Q: What does DFT-r2SCAN give for Cu_Zn in PbCd2ZnSe4 (Cm) (1-in-4 replacement)?
A: The lattice constant a is 15.45 Å, the cell parameter along the b axis is 4.254 Å, the c is 8.050 Å, the mean distance between the dopant and its 4 nearest neighbours is 2.420 Å and the relative change in volume per atom is -0.908 %.

Task: estimate the DFT-PBEsol result for a (10-10) film of Ca2Pd4InSn (about 8 Å thick).
Answer: lattice constant a 4.552 Å, cell parameter along the b axis 8.940 Å, average nearest-neighbor distance 2.708 Å and thickness d from the bottommost to the topmost atom 6.223 Å

Task: estimate the DFT-r2SCAN result for a vanadium-for-zirconium substitution in HfZrO (P2_1/c) (1-in-8 replacement).
Answer: lattice constant a 5.513 Å, cell parameter along the b axis 5.130 Å, c 6.464 Å, mean distance between the dopant and its 3 nearest neighbours 2.199 Å and relative change in volume per atom -2.131 %

Q: What does r2SCAN+rVV10 give for Sb substituting for Te (site 2 of 5) in Sn3Ge5S3Te5 (Pm) (20% Sb)?
A: The lattice constant a is 8.583 Å, the cell parameter along the b axis is 4.091 Å, the c is 11.91 Å, the mean distance between the dopant and its 6 nearest neighbours is 2.924 Å and the relative change in volume per atom is -2.993 %.

Task: estimate the DFT-r2SCAN result for Cd_V in NiV2S4 (P-1) (1-in-10 replacement).
Answer: lattice constant a 3.289 Å, cell parameter along the b axis 5.928 Å, c 6.316 Å, mean distance between the dopant and its 6 nearest neighbours 2.561 Å and relative change in volume per atom 3.439 %

Task: estimate the DFT-r2SCAN result for Sr3HfFe2O9 (P-3m1).
Answer: lattice constant a 5.544 Å and c 6.811 Å

Q: What does DFT-r2SCAN give for Sc2Ru6B (Fm-3m)?
A: The lattice constant a is 7.997 Å, the volumetric mass density is 9.184 g/cm^3, the average nearest-neighbor distance is 2.269 Å and the average distance between Sc and its 12 nearest neighbours is 2.829 Å.

Task: estimate the DFT-r2SCAN result for Co substituting for Pt (10-fold site) in Pt8Al21 (I41/a) (1 in 16).
Answer: lattice constant a 12.94 Å, c 10.64 Å, mean distance between the dopant and its 10 nearest neighbours 2.556 Å and relative change in volume per atom -0.742 %

Q: What does DFT-r2SCAN give for Cd2Si2PAs3 (C2)?
A: The lattice constant a is 12.23 Å, the cell parameter along the b axis is 5.885 Å and the c is 5.845 Å.

Q: What does DFT-r2SCAN give for Sr_K in KAs2 (C2/m) (1-in-12 replacement)?
A: The lattice constant a is 13.01 Å, the cell parameter along the b axis is 3.714 Å, the c is 8.893 Å, the mean distance between the dopant and its 10 nearest neighbours is 3.487 Å and the relative change in volume per atom is -0.405 %.

Task: estimate the DFT-r2SCAN result for La_Ca in CaRuO4 (I4_1/amd) (1-in-6 replacement).
Answer: lattice constant a 7.398 Å, c 6.567 Å, mean distance between the dopant and its 8 nearest neighbours 2.482 Å and relative change in volume per atom 1.792 %

Task: estimate the DFT-r2SCAN result for Pb_Ga (site 2 of 3) in InGa3Al4P8 (P1) (1-in-6 replacement).
Answer: lattice constant a 3.943 Å, cell parameter along the b axis 8.799 Å, c 10.42 Å, mean distance between the dopant and its 4 nearest neighbours 2.663 Å and relative change in volume per atom 2.699 %

Task: estimate the DFT-r2SCAN result for TaO (Pm-3m).
Answer: lattice constant a 4.208 Å

Task: estimate the DFT-PBEsol result for MoMnIr2 (P4/mmm).
Answer: lattice constant a 3.795 Å and c 3.769 Å

Task: estimate the DFT-r2SCAN result for Rb2LaNb2O7Cl (P4/mmm).
Answer: lattice constant a 3.886 Å and c 15.07 Å
In the lab, it shows a = 3.887, c = 14.91 Å (powder, diffraction).

Task: estimate the DFT-PBEsol result for Fe_Cu in YZrCu4Si4 (P4/mmm) (doped with 12.5% iron).
Answer: lattice constant a 3.830 Å, c 9.930 Å, mean distance between the dopant and its 4 nearest neighbours 2.265 Å and relative change in volume per atom -0.365 %

Q: What does r2SCAN+D3(BJ) give for I_S (site 5 of 10) in Ta2NbMo2S10 (P1) (1-in-20 replacement)?
A: The lattice constant a is 3.286 Å, the cell parameter along the b axis is 6.457 Å, the c is 14.33 Å, the mean distance between the dopant and its 3 nearest neighbours is 2.826 Å and the relative change in volume per atom is 3.232 %.

Task: estimate the DFT-PBEsol result for Ru2Ni6InSi15 (Cm).
Answer: lattice constant a 11.07 Å, cell parameter along the b axis 7.740 Å and c 7.717 Å

Q: What does DFT-r2SCAN give for Hf_Al (6-fold site) in Pt2Al3 (P-3m1) (1-in-18 replacement)?
A: The lattice constant a is 4.254 Å, the c is 5.195 Å, the mean distance between the dopant and its 6 nearest neighbours is 2.665 Å and the relative change in volume per atom is 2.167 %.

Task: estimate the DFT-r2SCAN result for Cs2InCl5 (P4/mmm).
Answer: lattice constant a 7.460 Å and c 5.192 Å

Q: What does DFT-r2SCAN give for In2AlN2As (P3m1)?
A: The lattice constant a is 3.680 Å and the c is 9.023 Å.

Task: estimate the DFT-r2SCAN result for a two-dimensional crystal of HfMo2O8.
Answer: lattice constant a 5.862 Å and thickness d from the bottommost to the topmost atom 6.912 Å

Q: What does r2SCAN+rVV10 give for Li substituting for Mg (site 2 of 2) in Mg2ZnSn5O8 (Pmm2) (1 in 4)?
A: The lattice constant a is 5.414 Å, the cell parameter along the b axis is 5.414 Å, the c is 8.787 Å, the mean distance between the dopant and its 4 nearest neighbours is 2.010 Å and the relative change in volume per atom is -2.043 %.

Q: What does DFT-r2SCAN give for SnGe6 (R-3m)?
A: The lattice constant a is 4.109 Å and the c is 70.55 Å.

Q: What does DFT-r2SCAN give for ZrPtIn (F-43m)?
A: The lattice constant a is 6.410 Å, the volumetric mass density is 10.12 g/cm^3, the average nearest-neighbor distance is 2.776 Å and the minimum interatomic distance is 2.776 Å.

Task: estimate the DFT-r2SCAN result for Sb_Zn (site 1 of 3) in CdHgZn6Se8 (P-42m) (doped with 8.33% antimony).
Answer: lattice constant a 5.814 Å, c 11.86 Å, mean distance between the dopant and its 4 nearest neighbours 2.824 Å and relative change in volume per atom 3.438 %

Task: estimate the DFT-r2SCAN result for Co_Rh in YRhAl4Ge2 (R-3m) (1-in-4 replacement).
Answer: lattice constant a 4.084 Å, c 31.46 Å, mean distance between the dopant and its 8 nearest neighbours 2.422 Å and relative change in volume per atom -1.009 %

Q: What does DFT-HSE06 give for Cd3SeTe2 (P2)?
A: The lattice constant a is 6.428 Å, the cell parameter along the b axis is 19.26 Å and the c is 6.422 Å.

Q: What does DFT-r2SCAN give for Ta5Cu (P-1)?
A: The lattice constant a is 3.404 Å, the cell parameter along the b axis is 5.394 Å, the c is 6.186 Å, the volumetric mass density is 15.67 g/cm^3, the average nearest-neighbor distance is 2.781 Å and the average distance between Cu and its 14 nearest neighbours is 2.988 Å.

Q: What does DFT-r2SCAN give for K_Sr in Ba2SrGe6 (Immm) (1-in-4 replacement)?
A: The lattice constant a is 4.836 Å, the cell parameter along the b axis is 7.013 Å, the c is 16.37 Å, the mean distance between the dopant and its 12 nearest neighbours is 3.523 Å and the relative change in volume per atom is 0.861 %.

Task: estimate the DFT-r2SCAN result for In_Ag in AgCu6 (I4/mmm) (1-in-5 replacement).
Answer: lattice constant a 2.654 Å, c 24.70 Å, mean distance between the dopant and its 12 nearest neighbours 2.740 Å and relative change in volume per atom 0.857 %

Q: What does DFT-r2SCAN give for Al8PAs5Sb2 (Pm)?
A: The lattice constant a is 9.989 Å, the cell parameter along the b axis is 4.086 Å and the c is 10.01 Å.